Calculated properties

CdSnSbAs [#9]
functional: r2SCAN+rVV10
volume: 31 Å3/atom

CuIn<sub>32</sub>As<sub>7</sub>P<sub>24</sub> [#35], (1 0 0)-oriented surface
functional: r2SCAN+rVV10
surface energy σ: 0.8 J m-2

MgTa<sub>2</sub>N<sub>3</sub> [#193], (11-22)-oriented surface
functional: DFT (LDA)
vacuum work function: 4.2 eV

Ni<sub>7</sub>RhSi<sub>16</sub> [#225], (1 1 1)-oriented surface, no spin
functional: DFT-r2SCAN
surface energy σ: 1.1 J m-2

Zr<sub>2</sub>Zn<sub>2</sub>Al [#65]
functional: DFT-r2SCAN
mean E<sub>vac</sub> for a set of vacancies: 2.08 eV

Al<sub>7</sub>Ge<sub>8</sub>SbO<sub>28</sub> [#1]
functional: an optimally tuned hybrid with spin-orbit coupling
calculated band gap: 6.0 eV

CuZn2AlSe4 [I-42m]
functional: DFT-HSE06
calculated band gap: 2.2 eV

zinc-blende GeSi [F-43m]
functional: DFT-r2SCAN
volume: 21 Å3/atom

Ti<sub>5</sub>GaSb<sub>2</sub> [#140]
functional: RPBE
ΔE_O (RPBE): -3.11 eV

Y<sub>5</sub>W<sub>2</sub>O<sub>12</sub> [#12]
functional: a learned potential, on slabs that it relaxed and DFT didn't
average surface energy of the equilibrium crystal shape from slabs relaxed with a machine-learned potential rather than DFT: 1.40 J m-2
percentage area of the dominant form in the equilibrium habit, from slabs optimised with a machine-learned interatomic potential and not DFT: 48 %
equilibrium crystal shape (ECS) flatness (slabs relaxed by ML potential, not DFT): 1.23
equilibrium crystal shape (ECS) elongation from MLFF-relaxed slabs without DFT relaxation: 1.05
Wulff shape sphericity (MLIP-relaxed slabs, no DFT relaxation): 0.91

Ti4V3 [P21/m]
functional: DFT-PBEsol
D<sub>calc</sub>: 5.45 g cm⁻³
energy relative to competing phases: 96 meV/atom
Fermi-level density of states: 1.37 per eV per atom

ZrPd6Zn [P4/mmm], (201) surface, slab: large
functional: the study of adsorption in BEEF-vdW (on RPBE's structures)
σ(E<sub>ads</sub>) of CO from the BEEF-vdW ensemble: 0.21 eV

AgIn<sub>2</sub>SbTe<sub>2</sub> [#119], neutral Te vacancy defect
functional: r2SCAN+rVV10
change in net magnetic moment per vacancy: 0.00 μB

Gd<sub>2</sub>ZrO<sub>5</sub> [#15]
functional: an estimate of Ce³⁺'s light (r2SCAN+U ΔSCF and a learned potential's force constants, scaled to measurement)
remark: in a strongly distorted host
estimated E<sub>em</sub> (Ce³⁺, 5d→4f): 2.42 eV

Mg<sub>2</sub>TeSe [#160], (11-20)-oriented surface
functional: the study of adsorption in HSE06 (starting from r2SCAN+rVV10's structures)
E<sub>ads</sub> of CO (HSE06): -0.38 eV

Sb<sub>14</sub>Te<sub>13</sub>Se<sub>8</sub> [#148]
functional: HSE06 with spin-orbit coupling
calculated band gap: 0.0 eV

Sc<sub>2</sub>Al<sub>3</sub> [#43]
functional: DFT-r2SCAN
Wulff shape elongation: 1.03
flatness of the minimum-surface-energy crystal shape: 1.023
percentage area of the main crystallographic form in the equilibrium habit: 27 %
Wulff-shape surface energy Σγ_hkl A<sub>hkl</sub>/ΣA_hkl: 1.41 J m-2
formation energy of a 5-nanometer particle: -0.243 eV atom⁻¹
Wulff shape sphericity Ψ: 0.97

PbMg<sub>7</sub>Al<sub>8</sub>O<sub>8</sub>N<sub>8</sub> [#1]
functional: DFT-HSE06
ΔH<sub>f</sub>: -1.9 eV atom⁻¹

CeIrZn2 [Cmcm], (100) surface
functional: DFT-r2SCAN
vacuum work function: 3.5 eV

Sc<sub>2</sub>NiSi<sub>3</sub> [#69], (1 1 1)-oriented surface, no spin
functional: DFT-r2SCAN
vacuum work function: 4.3 eV

Y2CuGeBi [P63/mmc], (20-21) surface
functional: DFT-r2SCAN
surface energy σ: 1.1 J m-2

Ti<sub>5</sub>N<sub>4</sub> [#87], no spin
functional: DFT-r2SCAN
D<sub>calc</sub>: 5.19 g cm⁻³
atomization energy per atom: 6.54 eV atom⁻¹
Fermi-level density of states: 0.591 per eV per atom

Ba<sub>2</sub>Ni<sub>3</sub>N<sub>2</sub> [#41], no spin
functional: DFT-r2SCAN
volume: 19 Å3/atom

Ca<sub>2</sub>CdSe<sub>3</sub> [#15]
functional: r2SCAN+rVV10
net magnetic moment μ: 0.0 μ_B/atom

Ca5Si2N6 [C2/c]
functional: r2SCAN+rVV10
volume: 14 Å3/atom
expt.: Ca5Si2N6 (C2/m): volume 14.34 Å³/atom (293 K, diffraction)

D019 Ti<sub>3</sub>In [#194], (30-31)-oriented surface
functional: DFT-r2SCAN
surface energy σ: 1.9 J m-2

roquesite (copper indium disulfide)
functional: r2SCAN+rVV10
D<sub>calc</sub>: 4.81 g cm⁻³
energy relative to competing phases: -33 meV/atom
atomization energy per atom: 3.87 eV atom⁻¹
expt.: density 4.75 g/cm³ (chalcopyrite)

CaIn<sub>3</sub> [#221], (2 1 1)-oriented surface
functional: r2SCAN+rVV10
surface energy σ: 0.8 J m-2

In<sub>2</sub>S<sub>5</sub> [#12]
functional: r2SCAN+rVV10
shear modulus μ: 13 GPa
Young's modulus: 32 GPa

Zr<sub>4</sub>BN<sub>2</sub> [#63]
functional: DFT-r2SCAN
volume: 14 Å3/atom

Sn2Te5 [C2/m], (100) surface
functional: DFT-r2SCAN
surface energy σ: 0.1 J m-2

YHfN<sub>2</sub> [#141]
functional: DFT-r2SCAN
D<sub>calc</sub>: 9.50 g cm⁻³
energy relative to competing phases: 68 meV/atom
atomization energy per atom: 6.93 eV atom⁻¹
Fermi-level density of states: 0.22 per eV per atom